DFT results

formula; symmetry; system; theory; calculated E_g (direct) [eV]; expt.
ordered Sn₀.₁₂₅Ge₀.₁₂₅Si₀.₇₅; #6; uniaxial [010] strain of +1.5%, laterally clamped; BLYP; 0.554; -
Mg₂TiSiO₆; #146; uniaxial [0001] strain of +3%, laterally clamped; DFT (PBEsol); 3.372; -
wurtzite AgBr; -; -; DFT (PBEsol); 0.909; AgBr (phase not stated): smallest direct gap = 4.44 eV (4.2 K, exciton peak plus binding energy, optical absorption)
ordered CdS₀.₁₂₅Se₀.₈₇₅; #6; shear strain of +6.75% between the [100] and [001] directions; PBE+D3(BJ); 0.603; -
Ba₄Cu₂P₃Cl₃; #12; -; DFT (PBEsol); 0.298; -
PbSnCSe; #160; at 2 GPa; HSE06 hybrid DFT; 1.332; -
CdSnSSe; R3m; on the lattice of PbSnSSe; PBE0; 1.459; -
ordered WS₁.₅Te₀.₅; #44; +2.4% biaxial (010) strain at constant perpendicular cell length; PBE+D3(BJ); 0.448; -
ordered Na₃.₅Li₀.₅B₂O₅; #1; biaxially strained by +1% in the (001) plane; HSE06@PBE; 5.387; -
h-MgO; P63/mmc; -; GW (G₀W₀@PBE); 5.642; MgO (Fm-3m): band gap = 7.77 eV (reflectance)
Mg₃F₂Br₄; #139; biaxially strained by +2.4% in the (001) plane; RPBE; 3.266; -
Ti₃N₂O₃; #36; -; WC; 1.788; -
ordered Sc₀.₂₅Ga₀.₂₅Al₀.₅N; #111; at 5 GPa; HSE06 hybrid DFT; 4.845; -
BaMg₂Sb₂; #164; -; GW (G₀W₀@PBEsol); 2.088; -
Tl₂LiInCl₆; #123; -; HSE06@PBE; 2.633; -
rhombohedral InSe; -; -; HSE06@PBE; 0.850; smallest direct gap = 1.35 eV (rhombohedral)
BaGa₂As₂; #14; -4.5% biaxial (010) strain at constant perpendicular cell length; HSE06@PBE; 1.826; -
LaLuSc₂O₆; #155; using the LaLuIn₂O₆ cell parameters; r2SCAN meta-GGA; 4.123; -
HfTeF₂; #123; biaxially strained by +2% in the (001) plane; DFT (PBE); 0.329; -
GeSi₂N₄; #11; biaxially strained by +1.6% in the (001) plane; HSE06@PBE; 5.014; -
GaAlO₃; #161; -; HSE06@PBE; 5.383; GaAlO3 (alloy, R-3c): band gap = 6.45 eV (film, XPS energy-loss onset)
MgZnO2; P3m1; -0.8% uniaxial strain along [11-20]; HSE06@PBE; 3.450; MgZnO2 (alloy, P63mc): band gap = 4.5 eV (film)
HfSn₃S₇Se; #156; using the TiSn₃S₇Se cell parameters; DFT (PBE); 1.232; -
ZnS; #156; biaxially strained by -2.4% in the (0001) plane; DFT (PBE); 2.062; unstrained ZnS (zincblende, F-43m): band gap = 3.8 eV (direct)